First-principles data

| Formula | Symmetry | Case | Functional | Remark | Result | measured |
|---|---|---|---|---|---|---|
| cubic CsPbBr3 | Pm-3m | +1% uniaxial strain along [110] | PET-MAD-S 1.6 (machine-learned potential) | - | average volume per atom 42 A^3/atom | unstrained CsPbBr3 (Pm-3m): volume = 40.45 Å³/atom (diffraction) |
| Hf2MoPt | P4/mmm | - | DFT (LDA) | - | E_f -0.6 eV per atom | - |
| Cs2RhI5 | P4/mmm | - | SCAN+rVV10 | doubtful | average DOS within approximately ±0.2 eV of the Fermi level 0.978 states/eV per atom | - |
| CeSn | P6₃/mmc | - | HSE03 | - | average volume per atom 32 A^3/atom | - |
| C2H3P | Cmc21 | at 1.5 GPa | vdW-DF-C09 | without LO-TO splitting | highest phonon wavenumber at q = 0 (without LO–TO splitting) 2883 1/cm | - |
| BaLu₂O₄ | Fd3̄m | - | LAK | - | hole effective mass (harmonic mean over directions) 1.424 mₑ | - |
| orthorhombic BaCu₂Se₂ | - | +1.2% equibiaxial strain in (001) | GW (G0W0@HSE06) | - | calculated minimum vertical band gap 1.609 eV | unstrained BaCu2Se2 (Pnma): band gap = 1.8 eV (powder, 295 K, diffuse reflectance) |
| Fe₈Rh₃Pt₂Ni₃ | Amm2 | - | DFT-r2SCAN | doubtful: it relaxed to a cell whose proportions differ from the given one's by over 8% | average DOS within approximately ±0.4 eV of the Fermi level 0.684 states/eV per atom; spin polarization P close to the Fermi level -60.50 %; maximum atom-resolved spin moment 3.300 μ_B | - |